Simulation summary

compound  symmetry  case  method  volume per atom [Å^3/atom]  measured
GdCu6O8I  Fm-3m  -  r2SCAN+U  12.6  -
LuBi3O6  Ia-3  -  r2SCAN  16.2  -
podlesnoite (BaCa2(CO3)2F2)  -  -  r2SCAN+rVV10  13.0  volume = 13.27 Å³/atom (diffraction)
NaSr7Ti6Ir2O24  P1  -  HSE06  11.8  -
MgNbO4  P-1  -  r2SCAN+rVV10  12.3  -
GeAsTe3  P21/m  -  r2SCAN+rVV10  28.6  -
MgPt2Ge  Cmcm  -  r2SCAN  16.1  -
Sr2CeTi2O7  I4/mmm  -  r2SCAN+rVV10  12.8  -
MgPtIn  F-43m  -  r2SCAN  21.0  -
ThCr2Si2-type BaRh2As2  -  -  r2SCAN  21.4  -
BaAl2Te4  P4/nbm  -  r2SCAN  36.0  volume = 34.77 Å³/atom (diffraction)
MgZnO2  Pna21  -  r2SCAN+rVV10  11.7  -
Li7NbO6  R3  -  r2SCAN+rVV10  9.1  -
NbSe5  P-1  -  r2SCAN+rVV10  25.6  -
Mn3Ni12Cu  P4/mmm  -  r2SCAN  11.0  -
Zr3Sn4Sb2  C2  -  r2SCAN  22.8  -
Hg7Cd8IrSe8S8  P1  -  r2SCAN+rVV10  26.6  -
Mg3Al2N4  C2/c  -  r2SCAN  10.8  -
Zn2Ni3SbO8  P4332  -  r2SCAN  10.7  -
In32As32F  P-43m  no spin  r2SCAN  22.9  -
Ca2Zn16Al  R3m  -  r2SCAN  15.9  -
Bi3ScS6  R-3  -  HSE06+D3  25.1  -
PrAsO  Imm2  -  r2SCAN  21.1  -
Sc3ReO  Cmcm  -  r2SCAN  16.2  -